Calculated properties

MoHfGaAlO$_8$ (space group Cm), +2.4% biaxial strain in the (010) plane / r2SCAN / longest Mo–neighbour distance in the first coordination sphere 2.234 angstrom / strain component in the direction normal to (010) -1.449 %
B27 FeB, -1.2% biaxial strain in the (001) plane / PBE / calculated VBM–CBM gap 0.0 eV; vs measured: unstrained FeB (Pnma): band gap 0 eV (a metal, no gap)
Sn$_2$In$_2$AuSb (space group R3m) / rev-vdW-DF2 / formation enthalpy 0.0 eV/atom
InAu$_2$Tb (space group Fm-3m) / LDA (VWN) / net magnetic moment μ 1.5 μ_B/atom
NbAl (space group C2/m) / PBEsol / volume per atom 17 A^3/atom
PbZrBa$_2$O$_6$ (space group P4/mmm), +2.4% biaxial strain in the (001) plane / PBE / E$_{strained}$ − E$_{unstrained}$ 13.75 meV atom⁻¹ / mean in-plane stress (negative in compression) 5.813 GPa
GaScYN$_3$ (space group Imm2), on the lattice of YScInN3 / LDA / m$_e$* 0.42 m0
Al$_3$Pt$_5$ (space group Pbam), +2.4% biaxial strain in the (001) plane / PBE / average DOS within approximately ±0.4 eV of the Fermi level 0.267 states/eV per atom
2H-WSe$_2$, +2% biaxial strain in the (0001) plane / LDA / volume per atom 20 A^3/atom; vs measured: unstrained WSe2 (P63/mmc): volume 20.26 Å³/atom (diffraction)
Cr$_2$NbHf$_2$N$_5$ (space group R3m), -3% biaxial strain in the (0001) plane / LDA / strain component in the direction normal to (0001) 3.067 %
TiO$_2$ (space group P4$_2$/mnm), on the lattice of SnO2 / r2SCAN (remark: doubtful) / m$_e$* 1.13 m0; vs measured: unstrained TiO2 (anatase, I41/amd): electron mass 1 m_e (single crystal)
Ta$_2$Se$_5$ (space group Cmmm) / r2SCAN / volumetric mass density 6.322 g cm⁻³ / average nearest-neighbor distance 2.502 angstrom / a 5.136 angstrom / lattice parameter b 15.55 angstrom / c lattice constant 4.977 angstrom / average Se-site bond length (first coordination sphere) 2.541 angstrom
CrNbCN (space group R3m) / PBE / net magnetic moment μ 0.5 μ_B/atom
Mo$_3$NbTa (space group Cm) / PET-MAD-S 1.6 (machine-learned potential) / volume per atom 17 A^3/atom
Sn$_2$Li$_2$O$_5$ (space group Ccc2), +1.5% uniaxial strain along [010], other dimensions held / PBEsol (remark: doubtful) / directionally averaged hole effective mass (harmonic mean) 3.394 m0
Mo$_3$TaAs$_4$ (space group Cmc2$_1$), +2.25% shear strain between [001] and [010] / PET-MAD-S 1.6 (machine-learned potential) / E$_{strained}$ − E$_{unstrained}$ 2.993 meV atom⁻¹ / tangential stress 2.454 GPa
KLaPt2Sb2 (space group Pmm2), -0.5% biaxial strain in the (001) plane / PBE / average DOS within approximately ±0.2 eV of the Fermi level 0.558 states/eV per atom / E$_{strained}$ − E$_{unstrained}$ 0.346 meV atom⁻¹ / mean in-plane stress (negative in compression) -0.406 GPa
CrLuB$_4$ (space group Pbam) / PBE / formation enthalpy -0.7 eV/atom
beta-ZrSi (space group Cmcm) / rSCAN (remark: doubtful: it includes the strain energy of another functional's geometry) / formation enthalpy -1.0 eV/atom; vs measured: ZrSi (phase not stated): formation enthalpy -149.5 kJ/mol
InMg$_2$Mn (space group Fm-3m) / PW91 / formation enthalpy 0.2 eV/atom
Hg$_2$CdTe$_3$ (space group C2), +1.5% uniaxial strain along [100] / LDA / E$_{strained}$ − E$_{unstrained}$ 0.865 meV atom⁻¹ / axial stress under uniaxial loading (tensile positive) 0.631 GPa
Co$_3$Fe (space group P4/mmm), +2% biaxial strain in the (100) plane / PET-OMat-S (machine-learned potential) / E$_{strained}$ − E$_{unstrained}$ 9.068 meV atom⁻¹ / mean in-plane stress (negative in compression) 6.424 GPa
ZrTiO4 (space group P-4m2), at 4 GPa / PBE (remark: doubtful) / directionally averaged hole effective mass (harmonic mean) 1.208 m0
Pt$_2$Sb$_3$ (space group P6$_3$/mmc) / PET-OMAD-S (machine-learned potential) / Voigt–Reuss–Hill shear modulus 21.78 GPa / E$_{VRH}$ 61.48 GPa / single-crystal elastic constant C11 152.4 GPa / single-crystal elastic constant C12 112.1 GPa / single-crystal elastic constant C13 86.29 GPa / single-crystal elastic constant C33 162.5 GPa
NiPt$_2$TiSi$_4$ (space group Pm) / PBE / minimum distance from Pt to its nearest neighbors 2.427 angstrom / longest Pt–neighbour distance in the first coordination sphere 2.970 angstrom
CrTiC$_2$ (space group R-3m) / r2SCAN / lowest zone-centre optic mode frequency (negative when imaginary) 159.9 cm⁻¹
Nb$_2$O$_5$ (space group I4/mmm) / GW (G0W0@PBE) / calculated lowest direct bandgap 2.194 eV; vs measured: Nb2O5 (orthorhombic, Pbam): band gap 3.5 eV
CoGe$_2$ (space group I4/mmm) / PBE / calculated VBM–CBM gap 0.0 eV; vs measured: CoGe2 (phase not stated): band gap 0 eV (metallic, no gap)
MoK$_2$Cl$_3$Br$_3$ (space group R3m) / PBE / volume per atom 31 A^3/atom
ReTi$_3$S$_5$Se$_3$ (space group P3m1), on the lattice of Mo3ReS5Se3 / HSE06 / largest local spin magnetic moment μ$_{spin}$ 0.460 μ_B
SnSiGe$_2$ (space group R3m) / LAK / formation enthalpy 0.1 eV/atom
ScIn3N4 (space group Cm) / PET-MAD-S 1.6 (machine-learned potential) / formation enthalpy -0.6 eV/atom